First-principles data

We ran r²SCAN+rVV10 on AsP (Pnnm) and found that its calculated least direct gap is 0.55 eV. Experimentally, AsP (alloy, Cmce) has a band gap of 0.23 eV (FTIR absorption).